Computed values

formula, symmetry, case, lab value, theory, remark, result
monoclinic NaFePd₂O₆, "P2₁/m, No. 11", -, -, r2SCAN+U, -, heat of formation -1.0 eV per atom
SnP4F2, Pm, -, -, optB86b-vdW, -, magnetization M 0.0 μB/atom
cubic CrTi₃O₆, "Ia3̄, No. 206", -, -, r2SCAN+U+rVV10, -, cell volume per atom 11 Å³ per atom
monoclinic silver antimony sulfide, "C2/c, No. 15", -, "AgSbS2 (phase not stated): formation enthalpy = -103 kJ/mol (298 K, EMF)", r²SCAN, -, heat of formation -0.3 eV per atom
trigonal Cu₂CoCrO₄, "P3̄m1, No. 164", -, -, r2SCAN+U, -, calculated electronic band gap 1.4 eV
orthorhombic ordered K₁.₅Li₀.₅O, "Ibam, No. 72", -, -, HSE06, -, calculated direct band gap 3.47 eV; crystal density 2.37 g/cc
monoclinic strontium zinc tungstate, "C2/m, No. 12", -, Sr2ZnWO6 (Fm-3m): volume = 12.59 Å³/atom (diffraction), r²SCAN, -, cell volume per atom 12 Å³ per atom
triclinic K₂MgB₇P₉, "P1, No. 1", -, -, r2SCAN+rVV10, -, magnetization M 0.0 μB/atom
tetragonal Ca₂AlSbN₄, "I4̄, No. 82", -, -, r2SCAN+rVV10, -, crystal density 4.22 g/cc; energy relative to competing phases 46 meV/atom; cohesion energy 4.71 eV per atom
orthorhombic gallium triiodide, "Cmcm, No. 63", -, GaI3 (P21/c): volume = 41.08 Å³/atom (diffraction), r2SCAN+D4, -, cell volume per atom 43 Å³ per atom
SrTiN2, I-42d, -, -, r2SCANh, -, heat of formation -1.5 eV per atom
LaRuSi2, P21/m, -, -, r²SCAN, -, cell volume per atom 19 Å³ per atom
As2O3, P212121, -, As2O3 (porcelain-like): formation enthalpy = -156.4 kcal/mol (from crystalline arsenic), r2SCAN+D4, -, heat of formation -1.3 eV per atom
Gd3Pd6Si4, Cmmm, pair: Pd Si, -, "PET-OMATPES, in a cluster expansion on structures that the potential relaxed and DFT didn't", or higher, temperature for complete loss of chemical long-range order from an MLIP cluster expansion (CE) 4000 K
monoclinic BeGeF₄, "P2₁, No. 4", -, -, r2SCAN+rVV10, -, cell volume per atom 14 Å³ per atom
orthorhombic Cu₃Mg₅O₈, "Pccm, No. 49", -, -, r²SCAN, -, maximum magnetic moment on an individual atom 0.59 μ_B; spontaneous magnetization 0.00 T; energy of the lowest non-ferromagnetic order relative to the ferromagnetic state -62 meV per magnetic atom